Calculated properties

CuHg2GaTe3S (#8), biaxially strained by +1.2% in the (001) plane by PBEsol → lowest zone-center optical phonon frequency (negative if imaginary) 34.44 cm-1
BiCuSeTe (R-3m) by sX-LDA → theoretical minimum vertical band gap 0.944 eV
Mg6AuAg (I4/mmm) by r2SCAN+rVV10 (remark: doubtful: it includes the strain energy of another functional's geometry) → formation energy -0.21 eV/atom
CdZnSn2Bi4 (I-4), at 4.5 GPa by PBEsol (remark: without LO-TO splitting) → maximum zone-center phonon frequency (no LO-TO splitting) 193 cm-1
NbMo2C (Cmcm) by r2SCAN+SOC → volume 13.3 Å^3/atom
MgZrTeO6 (#149), biaxially strained by +3% in the (11-20) plane by r2SCAN → theoretical band-gap energy 3.01 eV
orthorhombic V2O5 (#59) by r2SCAN+D3(BJ) → volume 12.4 Å^3/atom; vs observed: volume 12.65 Å³/atom (diffraction)
RbPbSbBr6 (#149) by HSE06 → formation energy -1.11 eV/atom
SrCaAuZn (#38) by v2-sregTM → density of electronic states g(E) within roughly 0.2 eV on either side of the Fermi level 0.669 states/eV per atom, average vF 4.198 10⁵ m/s
Mo2W5 (#166) by PET-OMAD-S (machine-learned potential) → formation energy 0.00 eV/atom
Zr3C2P (#194) by r2SCAN → density of electronic states g(E) within roughly 0.4 eV on either side of the Fermi level 0.245 states/eV per atom
LuWN3 (#11) by rev-vdW-DF2 → average electron effective mass 0.44 m_e
ordered CaSe0.2S0.6Te0.2 (#8) by r2SCAN (remark: doubtful) → average electron effective mass 0.41 m_e
Zn2AsBr (I-42d), on the lattice of Zn2PBr by r2SCAN → theoretical minimum vertical band gap 1.938 eV
Cd6S3Se2Te (#160) by Stillinger-Weber (force field) → compression modulus 55 GPa
Ba4SbICl4 (#8), +1.5% strain along the [010] axis, no transverse cell relaxation by r2SCAN (remark: without LO-TO splitting) → maximum zone-center phonon frequency (no LO-TO splitting) 183 cm-1